Computed values

compound	symmetry	system	expt.	method	result
GaAlN2	Pna2_1	temperature: 600, bands: hse06, carriers: holes, doping: 19	-	derived from AMSET without the carriers' screening of phonons (r²SCAN's bands fitted to HSE06's, with spin-orbit coupling), and from the phonons' Boltzmann equation (r²SCAN)	maximum p-type thermoelectric figure of merit at 600 K (κ_L scaled from 300 K) 0.0114
LaTe5	Cmcm	-	-	r²SCAN, intrinsic part, bands filled at 300 K	SHC for spin along the spin-current direction (r2SCAN) 126 ħ/e S/cm; r2SCAN SHC 52 ħ/e S/cm
Ta2Cr	I4/mmm	(110) surface	-	r²SCAN+rVV10	E_surf 2.95 J m⁻²
1T'-TaTe2	C2/m	-	-	r²SCAN+rVV10, harmonic	r2SCAN frequency of the softest cell-doubling mode (imaginary shown as negative) 19 cm^-1; highest q = 0 phonon frequency from the analytic part of the r2SCAN dynamical matrix 229 cm^-1; lowest Γ-point optical phonon frequency (r2SCAN, negative if imaginary) 52 cm^-1; highest phonon frequency calculated with r2SCAN 234 cm^-1; frequency of the most unstable phonon mode in r2SCAN with van der Waals corrections (negative, or 0 if none is unstable) -24 cm^-1
wurtzite-derived Mg2SbN3	Cmc2_1	temperature: 300	-	DFT-PBEsol	lattice thermal conductivity along the most conductive direction at 300 K from the Boltzmann transport equation with PBEsol 43.35 W/mK; average lattice thermal conductivity of the isotopically pure crystal at 300 K (BTE, PBEsol) 38.50 W/mK; PBEsol-BTE ratio of four-phonon to total scattering for heat-transporting modes at T = 300 K 2.7 %; Λ_50 (PBEsol phonon BTE, 300 K) 220.1 nm; a-axis lattice thermal conductivity at 300 K (BTE, PBEsol) 33.73 W/mK; κ_ph,b (300 K, PBEsol BTE) 34.54 W/mK
CsCuAu2S2	C2/m	-	-	hybrid DFT (HSE06)	calculated minimum direct energy gap 2.91 eV; calculated band gap with SOC 2.31 eV; theoretical density 5.75 g cm⁻³; decomposition energy (negative if stable) -6 meV per atom
SrCa3O4	Cmmm	-	-	DFT (r2SCAN)	theoretical density 3.86 g cm⁻³; decomposition energy (negative if stable) 29 meV per atom; E_coh 5.55 eV/atom
ScNi2In	Fm-3m	-	-	DFT (r2SCAN)	average volume per atom 15.1 Å3/atom
cubic AlP	-	-	-	AMSET without the carriers' screening of phonons (r²SCAN's bands fitted to HSE06's, with spin-orbit coupling)	AMSET electron drift mobility at T = 600 K 111 cm²/Vs; maximum n-type power factor at 600 K (AMSET) 21.8 μW/(cm K²); n-type Seebeck coefficient S (10¹⁹ cm⁻³, 600 K, AMSET) -338 uV/K; ZT at optimal n-type doping (T = 600 K, assumed κ_L) 0.82; μ_e (AMSET, 600 K, second-best axis) 111 cm²/Vs; inverse electron lifetime due to polar phonons in the impurity-free crystal at 600 K 39.8 per ps
Al2Se5	C2/m	-	-	rev-vdW-DF2	calculated monolayer E_g,dir − E_g 0.10 eV; ionisation energy of a free-standing layer 5.64 eV; vacuum-level shift from one side of a freestanding layer to the other 0.00 eV; calculated band gap shift of the free-standing single layer relative to the bulk 0.34 eV; isolated-layer net areal moment density m/A 0 μB per nm²
Ag3In2	P-3m1	-	-	DFT (r2SCAN)	theoretical density 8.71 g cm⁻³; decomposition energy (negative if stable) 24 meV per atom; E_coh 2.72 eV/atom; D(E_F) 0.25 per eV per atom
Cu2ZnGeSe2S2	C2	-	-	derived from AMSET without the carriers' screening of phonons (r²SCAN's bands fitted to HSE06's, with spin-orbit coupling), and from the phonons' Boltzmann equation (r²SCAN)	peak n-type ZT at 600 K with the lattice thermal conductivity scaled from 300 K 0.169
triclinic Ag2Mo2O7	-	-	-	r²SCAN+rVV10	magnetic moment per atom 0.00 μ_B/atom
NaF	Fm-3m	temperature: 300	thermal conductivity 10.5 W/(m K) (polycrystal, 273 K, pressed at 8000 atm)	Boltzmann equation in PET-MAD, on a structure that the potential relaxed and DFT didn't	fractional contribution of the wave-like channel to κ_ph at T = 300 K from the BTE using a machine-learning potential (MLP) 1.00 %; proportion of heat-carrying phonon scattering due to 4-phonon interactions at 300 K (Peierls-Boltzmann equation, machine-learning force field) 32.0 %; mean free path above which phonons carry half of the heat at 300 K (Boltzmann transport, machine-learned potential) 15.0 nm; lattice thermal conductivity along the a axis at 300 K from the Boltzmann transport equation with a machine learning interatomic potential 19.73 W/mK; b-axis lattice thermal conductivity at 300 K (machine-learned interatomic potential, phonon BTE) 19.73 W/mK; κ_L,c(300 K) from MLIP + phonon BTE 19.73 W/mK
rhombohedral CuFeO2	-	-	ordered moment 4.4 μB (for Fe, by neutron diffraction), saturation moment per atom 1.25 μB (delafossite, rhombohedral, powder, in a saturating field, 8 K, pulsed-field magnetization)	r²SCAN+U	highest magnetic moment on any atom 4.00 Bohr magnetons; volume magnetization μ_0M 0.00 T; energy of the lowest non-ferromagnetic order relative to the ferromagnetic state -10 meV per magnetic atom
Cd4Te3S	Pmn2_1	-	-	r²SCAN+rVV10	shear modulus 14 GPa; Young's modulus of elasticity 38 GPa